Computed values

With r2SCAN meta-GGA, we obtain for Li2PdCu (space group No. 225) a net moment of 0.00 μB per atom.
Calculations on InAs5O9 (space group No. 147) with r²SCAN+rVV10 yield a density of 3.98 g/cm³, an energy above competing phases of 116 meV/atom and a cohesive energy of 4.19 eV/atom.
With r2SCAN meta-GGA, we obtain for ZrMn6Ge6 (space group No. 191) a largest atomic moment of 2.44 μB, a magnetisation of 0.00 T, a size of the spin polarisation at Fermi level of 0.00 % and a lead of parallel spins over the best other order of -10.6 meV per magnetic atom. In the lab, ZrMn6Ge6 (P6/mmm) shows an ordered moment of 2.15 μB (for Mn, 2 K, neutron powder diffraction).
With r2SCAN meta-GGA, we obtain for a (210) slab of Hf2V2Si3 (space group No. 14) a work function of 4.45 eV.